Crystal, Symmetry, System, Theory, Remark, Result, expt.
orthorhombic ordered Cd0.25Zn0.5Hg0.25S0.25Te0.75, Amm2, -, PET-OMat-S (machine-learned potential), -, ΔHf -0.41 eV/atom, -
hexagonal AlSH, P-6m2, -, AM05, -, density of states within about 0.2 eV of the Fermi energy 0.163 states/eV per atom; Fermi velocity averaged over the Fermi surface 7.665 10⁵ m/s, -
tetragonal EuAg2Zn2, I4/mmm, -, r²SCAN, -, magnetic moment 1.46 Bohr magnetons per atom, -
monoclinic Li2AcAlTe3S, Cm, -, r²SCAN, -, ΔHf -1.35 eV/atom, -
tetragonal AgHg2BSe4, I-4, -0.8% biaxial strain parallel to (001), LC-ωPBE, -, calculated minimum direct band gap 5.083 eV, -
tetragonal TiSi3C4, P-4m2, -, r²SCAN, -, lowest optical-branch frequency at the BZ center (negative for an imaginary mode) 188.7 cm-1; mean electronic dielectric constant ε∞ 8.864; direction-averaged n(0) 2.977, -
orthorhombic Zr2AlSi2, Immm, -, MACE-MPA-0 (machine-learned potential), -, volume 17.0 Å³ per atom, -
tetragonal PbSnSe2, P4/mmm, -0.8% biaxial strain parallel to (001), GGA-PBEsol, -, volume 27.0 Å³ per atom, -
orthorhombic sulfur, Cmcm, -, rev-vdW-DF2, -, volume 23.6 Å³ per atom, "S (Fddd): volume 26.15 Å³/atom (293 K, diffraction)"
tetragonal Cs5CuO2Te, P4/mmm, -, r²SCAN, -, a-axis lattice constant 5.973 angstrom; cell length c 9.538 angstrom; D_calc 4.332 g cm⁻³; average distance from each atom to its closest neighbor 2.705 angstrom, -
trigonal TiSnPtSe6, P3m1, +1.2% biaxial strain parallel to (0001), r2SCAN+D3(BJ), -, lowest optical-branch frequency at the BZ center (negative for an imaginary mode) 20.74 cm-1, -
rhombohedral ordered YTe0.5Se0.5, R3m, "ε_[11-20] = +0.75%, uniaxial", PET-OMat-S (machine-learned potential), -, energy relative to the unstrained structure 0.298 meV per atom; uniaxial tensile stress (negative in compression) 0.492 GPa, -
Mg2Zn3Se5, R3m, -, GGA-PBEsol, -, CBM effective mass 0.12 m_0, -
Hf3Nb5Ru4, I4/mmm, -1% uniaxial strain along [001], v2-sregTM, -, density of states within about 0.4 eV of the Fermi energy 0.780 states/eV per atom, -
orthorhombic MgTiN2, Pmmn, -, GGA-PBEsol, -, volume 11.8 Å³ per atom, -
CoBi, P63/mmc, -, GGA-PBEsol, -, ΔHf 0.17 eV/atom, -
cubic BaIn2O4, Fd-3m, at a pressure of 4.5 GPa, r²SCAN, -, a-axis lattice constant 9.544 angstrom; D_calc 6.584 g cm⁻³; average distance from each atom to its closest neighbor 2.232 angstrom; minimum distance from O to its nearest neighbors 2.201 angstrom; d_max from O to its first coordination shell 2.421 angstrom; volume strain εV -3.374 %, -
rhombohedral HgInAsSe, R3m, -, r²SCAN, -, volume 29.1 Å³ per atom, -
rhombohedral Sr3Be3SbAs2H3, R3, -, GW (G0W0 from r2SCAN), -, calculated band gap 2.43 eV, -
monoclinic Ba2LaBiO6, C2/m, "ε_[010] = -1.5%, uniaxial", PET-OMAD-S+D3(BJ) (machine-learned potential), -, energy relative to the unstrained structure 1.380 meV per atom; uniaxial tensile stress (negative in compression) -1.771 GPa, -
cubic LiCdBi, F-43m, -, PET-OMAD-S (machine-learned potential), -, ΔHf -0.26 eV/atom, -
monoclinic BaPd2Sn2, C2/m, -, MACE-MPA-0 (machine-learned potential), -, ΔHf -0.72 eV/atom, -
tetragonal TaW2Mo5, I4/mmm, -, GGA-PBEsol, without LO-TO splitting, maximum zone-center phonon frequency (no LO-TO splitting) 271 cm-1, -
cubic Co7Ga, Fm-3m, -, HSE12, doubtful: the cell isn't fully relaxed, lowest optical-branch frequency at the BZ center (negative for an imaginary mode) 98.15 cm-1, -